DFT results

According to DFT-PBEsol, a free-standing 2D crystal of Ge2MoSiO6 has a work function of 4.1 eV.
At the DFT-PBEsol level, trigonal FeCo2(0001) (P-3m1, No. 164) (6.2 Å slab) shows a work function of 4.8 eV.
According to DFT (r2SCAN), the (110) surface of alpha-WB (I41/amd) (6.6 Å film) has a work function of 4.6 eV.
According to DFT-PBE, the (001) surface of FeSi-type OsSi (P213) (7.2 Å film) has a work function of 4.9 eV.
At the DFT-PBE level, the (001) surface of cubic nickel sulphide (NiS) (Fm-3m, No. 225) (11.6 Å slab) shows a work function of 5.1 eV.
According to WC, orthorhombic TiW(010) (Cmmm, No. 65) (4.5 Å slab) has a work function of 4.7 eV.
According to r²SCAN+rVV10, the (110) surface of PtNi3Al4 (P4/mmm) (4.1 Å film) has a work function of 4.9 eV.
According to DFT (LDA), a free-standing 2D crystal of monoclinic ordered Zr0.5Ti0.5SeTe (Pm, No. 6) (1-layer-thick film) (remark: doubtful) has a work function of 5.1 eV.
According to DFT-PBE, a (010) thin film of ordered Ta0.5Nb0.5N (thickness: approx. 12 Å, indexing: ordered cell, substitution: P for outermost N) has a work function of 4.9 eV.
At the DFT (r2SCAN) level, a sheet of ZrSnSe4 (P2/m) (2 layers) shows a work function of 6.1 eV.
At the rev-vdW-DF2 level, a sheet of graphite (C) (P63/mmc) (3 layers) (remark: doubtful) shows a work function of 4.6 eV. In the lab, C (graphene, P63/mmc) shows a work function of 4.31 eV (monolayer, film, 300 K, scanning Kelvin probe microscopy with gold-calibrated tip).
At the DFT-PBEsol level, rhombohedral ZrTaC2(11-20) (R-3m, No. 166) (4.8 Å slab) shows a work function of 3.8 eV.
At the DFT (r2SCAN) level, orthorhombic TaNb2C3(010) (Immm, No. 71) (9.0 Å slab) shows a work function of 3.5 eV.
At the DFT-PBEsol level, a Br substitutional on Se (Br_Se) (site 2 of 3) in a sheet of W3Se5S (1 out of 20) (remark: doubtful) shows a work function of 3.6 eV.
At the optB88-vdW level, monoclinic Ti3Mo4(110) (C2/m, No. 12) (8.5 Å slab) shows a work function of 4.5 eV.
At the DFT-PBEsol level, the (0001) surface of C40 VSi2 (P6422) (12.6 Å film) shows a work function of 4.2 eV. In experiments on VSi2 (P6222), the work function is 3.2 eV (298 K).